Crystal; Space group; System; Method; Volume per atom [A^3/atom]; experiment
Al2Ba3Si2; Immm, #71; biaxially strained by -0.5% in the (001) plane; PET-OMAD-S (machine-learned potential); 30.0; unstrained Al2Ba3Si2 (Immm): volume 29.86 Å³/atom (diffraction)
Ga2InPAs2; I-4m2, #119; -; PBEsol; 23.5; -
Co6MgP4; P-6m2, #187; -; PBEsol; 11.0; volume 11.62 Å³/atom (diffraction)
Mo2WCr3N6; Cm, #8; ε_[010] = -3%, uniaxial; SevenNet-l3i5 (machine-learned potential); 9.1; -
ZrNbSr2O6; P4/mmm, #123; P = 15 GPa; PET-OMat-S (machine-learned potential); 13.0; -
ordered Mg0.5Zn0.5Se; P3m1, #156; biaxially strained by +0.8% in the (0001) plane; vdW-DF-cx; 25.4; -
ordered In0.75Ga0.25Se; P3m1, #156; biaxially strained by +1% in the (11-20) plane; PBE+D3(BJ); 28.6; -
WS3; Pm-3m; -2.4% biaxial strain in the (111) plane; optB88-vdW; 25.3; -
NiRu2; P4/nmm, #129; biaxially strained by +2% in the (100) plane; PET-MAD-S 1.6 (machine-learned potential); 12.9; -
brookite TiO2; Pbca, #61; biaxially strained by -3% in the (001) plane; PET-OMat-S (machine-learned potential); 10.7; unstrained TiO2 (Pbca): volume 10.72 Å³/atom (diffraction)
MoTi2N3; P-3m1, #164; -; MACE-MPA-0 (machine-learned potential); 9.8; -
Hg4Mg2S3Te3; P3m1, #156; -; PBEsol; 29.0; -
ScAlAs2; I41/amd; -; PBE; 19.9; -
cotunnite SrF2; -; -; PBE; 15.4; SrF2 (Fm-3m): volume 16.26 Å³/atom (diffraction)
AgCo3; I4/mmm, #139; ferromagnetic (100) sheets with alternating magnetization; PBE; 12.9; -
Zr3NbO8; R-3m, #166; P = 2.5 GPa; SevenNet-0 (machine-learned potential); 11.1; -
In3PAs2; P3m1, #156; -; GFN1-xTB (tight binding); 27.5; -
CdSiN2; P-6m2, #187; -; LDA; 13.5; -
RbGeBrI2; Cm; +3.6% uniaxial strain along [001]; PBE; 45.8; -
cubic LaAlO3; Pm-3m; -; LDA+U; 10.5; volume 11.11 Å³/atom (diffraction)
Cr4CN3; Cmmm, #65; -; MACE-MPA-0 (machine-learned potential); 8.2; -
8H-SiC; -; biaxially strained by +1.5% in the (10-10) plane; PBEsol; 10.6; unstrained SiC (8-layer polytype, P63mc): volume 10.34 Å³/atom (diffraction)
Cd4SSe2Te; P3m1, #156; biaxially strained by +1% in the (0001) plane; PBEsol; 29.1; -
PtIr5W6; Pmm2, #25; -; PET-OMat-S (machine-learned potential); 15.2; -
rhombohedral MoS2; -; P = 2 GPa; MACE-MPA-0+D3(BJ) (machine-learned potential); 17.0; MoS2 (R3m) at ambient pressure: volume 17.73 Å³/atom (diffraction)
CuScO2; P-6m2; at 2.5 GPa; PET-OMat-S+D3(BJ) (machine-learned potential); 11.9; CuScO2 (P63/mmc) at ambient pressure: volume 12.79 Å³/atom (300 K, diffraction)
MgSnSeTe; P4/mmm; -; LDA; 25.8; -
Sn2AgAu; P-3m1, #164; -; vdW-DF-cx; 23.2; -
CrVTaC; P-3m1, #164; P = 3 GPa; LDA; 11.6; -
PtVS2Se2; C2/m, #12; -; PBE+D3(BJ); 18.8; -
Al5P2As2Sb; I-4m2, #119; -; PET-OMAD-S (machine-learned potential); 23.0; -
Ni3Pt2Co; Cm, #8; biaxially strained by +0.8% in the (100) plane; EAM (force field); 12.0; -